Simulation summary

compound	symmetry	case	lab value	theory	volume [Å³/atom]
ordered Ga0.75Al0.25As	No. 8	+4.5% uniaxial strain along [001]	-	GFN1-xTB (tight binding)	23.8
Nb4Ta2AsP5	No. 8	+0.5% uniaxial strain along [001]	-	PET-MAD-S 1.6 (machine-learned potential)	16.2
silicon dioxide (SiO2)	No. 56	+1.6% biaxial strain in the (100) plane	unstrained SiO2 (P3221): volume = 12.55 Å³/atom (diffraction)	PBEsol	14.0
1T-HfS2	P-3m1	-	-	PET-OMAD-S+D3(BJ) (machine-learned potential)	20.3
ordered Mg0.75Zn0.25O	No. 65	-1.6% uniaxial strain along [010]	-	PET-OMat-S (machine-learned potential)	9.7
beta-ZrBaP2O8	-	-	-	PBEsol	15.1
AgNaS	Cmcm	-	-	AM05	21.0
IrCoNiSi6	I4mm	-	-	PBEsol	13.5